Compound & Space group & Functional & Heat of formation [eV/atom] & experiment \\
\hline
samarium iron titanium oxide (Sm4Fe3TiO12) & No. 2 & r²SCAN+U & -3.06 & - \\
titanium phosphide (Ti3P) & No. 62 & r²SCAN & -0.89 & - \\
CeRu2B2 & Fddd & r²SCAN & -0.60 & - \\
MnFe3B & Pm-3m & r²SCAN & 0.17 & - \\
indium arsenide (InAs) & No. 122 & PBE & 0.01 & InAs (F-43m): formation enthalpy = -58.6 kJ/mol (298 K) \\
RbCuFeF7 & Pc & r²SCAN+U & -2.38 & - \\
CaPbTi2O6 & R3 & r²SCAN & -2.97 & - \\
V2O5 & Cmcm & r²SCAN+rVV10 & -2.45 & V2O5 (Pmmn): formation enthalpy = -1561.5 kJ/mol \\
K2BC3N3 & Fdd2 & r²SCAN & -0.29 & - \\
europium titanium oxide (Eu2TiO4) & No. 139 & r²SCAN+rVV10 & -3.44 & - \\
AgAlSiO4 & No. 82 & PBE & -2.27 & - \\
xenotime-type LuPO4 & - & PBE0 & -3.15 & formation enthalpy = -1956 kJ/mol (powder, 298.15 K, oxide-melt solution calorimetry) \\